Simulation summary

Compound, Space group, Method, Atomic volume [Å3/atom], experiment
RbEuS4, P4/nbm, r²SCAN+rVV10, 25.0, -
CaMgCd, Pnma, r²SCAN, 27.1, -
SrLaOs2N4, I4/mmm, r²SCAN, 14.4, -
ScTeCl, Cmcm, r²SCAN+rVV10, 27.7, -
Zr3Ni20P6, Fm-3m, r²SCAN, 11.8, -
LaMg2As2, P-3m1, r²SCAN, 24.1, -
Ba2HOBr, Cmme, r²SCAN+rVV10, 25.7, -
SnO2, I-42d, r²SCAN+rVV10, 20.8, SnO2 (P42/mnm): volume 11.91 Å³/atom (diffraction)
RbCdIn7, P4/mmm, r²SCAN+rVV10, 28.2, -
LaRu2AlGe, I4mm, r²SCAN, 18.9, -
CaBi, P63/mmc, r²SCAN, 33.3, -
K2CuBAs2, C2/m, r²SCAN+rVV10, 26.9, -